Simulation summary

Fe2O3 [R-3c], +1.6% biaxial strain in the (0001) plane, other dimensions held by GGA-PBEsol (remark: doubtful: the run may have ended in a false, metastable or unconverged electronic or spin state) -> net moment 0.40 μB per atom [experiment: unstrained Fe2O3 (α (hematite), R-3c): saturation moment per atom = 0.002 μB (in a saturating field, along perpendicular to [111], weak ferromagnetic moment of canted antiferromagnet)]
Fe5Co4Pd [P4/mmm], +1% biaxial strain in the (001) plane by r²SCAN -> net moment 2.31 μB per atom
VAg3 [Pm-3m], -0.5% uniaxial strain along [111] by GGA-PBEsol -> net moment 0.88 μB per atom
KBaVO3 [Cmce] by PBE+U -> net moment 0.00 μB per atom
Sr4LaV5O15 [C2/m] by r²SCAN -> net moment 0.16 μB per atom
WVO4 [Cmmm], spins alternating (010) planes by HSE -> net moment 0.00 μB per atom
Co3In2 [P-3m1] by GGA-PBE (remark: not the ground state) -> net moment 0.77 μB per atom
Fe3Co3Si2 [R3m], +0.5% biaxial strain in the (0001) plane by BLYP -> net moment 1.30 μB per atom [experiment: unstrained Fe1.5Co1.5Si (alloy, Fm-3m): saturation moment per atom = 1.405 μB (1.8 K, SQUID magnetometry)]